Simulation summary

## NiMoSi [Pnma]
r2SCAN results
magnetization M: 0.0 μ_B/atom

## NiCoV2Nb2 [Amm2]
r2SCAN results
shear modulus G: 76 GPa
Young's modulus (Y): 203 GPa

## CaLiP [Pnma]
HSE06 results
theoretical band gap: 2.0 eV

## GeAs2S6 [R3]
r²SCAN+rVV10 results
magnetization M: 0.0 μ_B/atom

## zinc-blende indium arsenide (110) surface
r²SCAN+rVV10 results
valence band maximum below the vacuum level: 5.1 eV
experiment: ionisation energy = 5.42 eV ((110) face)

## orthorhombic barium digermanide
HSEsol results
cell volume per atom: 29 Å3/atom
experiment: BaGe2 (I41/amd): volume = 27.76 Å³/atom (diffraction)

## CuCr2S4 (copper thiochromite) [Fd-3m], double counting: following, bands: pbesol, kelvin: 600
PBEsol+DMFT at 600 K results
minimum of the magnetic-ion character at the VBM and at the CBM (DMFT, 0 if gapless or if the gap is set by a wide band): 0.00 %

## TiPdGe [P-62m]
r2SCAN results
crystallographic density Dx: 8.08 g/cm³
E_hull (compound itself excluded from the hull): 30 meV/atom
atomization energy per atom: 4.93 eV/atom
DOS at the Fermi level: 0.36 per eV per atom